Simulation summary

compound; symmetry; case; functional; remark; calculated band gap [eV]; measured
CuAl2AsSe2; I-4m2; -; PBEsol+D3(BJ); -; 0.77; -
MoFe2Pt3; P4/mmm; (110)-oriented surface, 7.6 Å film; PBEsol+DMFT; -; 0.00; -
Ga3AlP2Sb2; P3m1; (11-20)-oriented surface, 4.1 Å film; HSE06; -; 2.20; -
Ir2Pt; P-3m1; (0001)-oriented surface, 6.7 Å film; HISS; -; 0.00; -
AgAlSe2; P42/m; (101) surface, 4.3 Å film; HSEsol; -; 3.10; bulk AgAlSe2 (chalcopyrite, I-42d): band gap = 2.55 eV
Pt4Pd3Sb; I4/mmm; (100)-oriented surface, 7.9 Å film; HSE12s; -; 0.00; -
LaZnNiGe2; I-4m2; (100)-oriented surface, 8.3 Å film; HSE06; -; 0.00; -
MgZrAl; P-62m; (10-10)-oriented surface, 13.6 Å film; WC; -; 0.00; -
Y2MoWAs6; Pm; -; PBE0; -; 0.59; -
Zn6S5Se; C2; (100) surface, 17.2 Å film; r²SCAN; -; 2.66; -
Fe2NiAs; I-4; (100)-oriented surface, 9.1 Å film; HSE06; -; 0.00; -
Zr3NbBi; -; film with its surfaces parallel to the (001) planes, about 11 Å thick (on the ordered crystal's own axes), with Sn for the outermost Bi; HSE06; -; 0.00; -
AgBSe2; I-42d; (110)-oriented surface, 6.0 Å film; vdW-DF-C09; -; 1.82; -
Ag8In3; C2/m; -; HISS; -; 0.00; -
TiPt4Au4; Cm; -; HSE06; -; 0.00; -
ScSnO2; R-3m; (11-20)-oriented surface, 8.0 Å film; MS1; -; 0.00; -
Ag3Cu2; P4mm; (110)-oriented surface, 4.0 Å film; r²SCAN; -; 0.00; -
W2SnS5Te; Cm; 2D sheet, 1 layer; HSE06; -; 0.91; -
SrPdSn; P-62m; -; HSE06; -; 0.00; -
MgScNi; P4/mmm; -; HSEsol; -; 0.00; -
K2W2O7; P2_1/c; (010)-oriented surface, 13.7 Å film; HSE12s; -; 3.87; -
Hf2SnSe6; C2/m; -; HSE06+D3; -; 0.94; -
VMn3Te8; R-3m; 2D sheet, 2 layers; HISS; -; 0.00; -
ZrGa2Al3; C2/c; (001)-oriented surface, 7.8 Å film; HSE06; -; 0.00; -
Mn3Co2; C2/m; (100) surface, 8.2 Å film; PBEsol; doubtful; 0.00; -
Ta2PtPd4; C2/m; -; r2SCAN-L; -; 0.00; -
CaZrV2O8; I-4m2; (100)-oriented surface, 10.5 Å film; HISS+SOC; -; 4.76; -
MgZn4SeS4; Cm; -; HSE06; -; 2.83; -
Co2Pt; I4/mmm; (110)-oriented surface, 9.3 Å film; HISS; -; 0.00; -
Sr-åkermanite (Sr2MgSi2O7); -; -; DD-RSH-CAM; -; 8.64; optical gap = 7.29 eV (powder, 10 K, host exciton peak in synchrotron VUV excitation spectrum)
GeBiSbTe4; Pm; 2D sheet, 1 layer; HSE06; -; 0.65; bulk GeBiSbTe4 (trigonal, R-3m): band gap = 0.2 eV
CrIrGa2; Fm-3m; (110)-oriented surface, 10.7 Å film; PBEsol; -; 0.00; -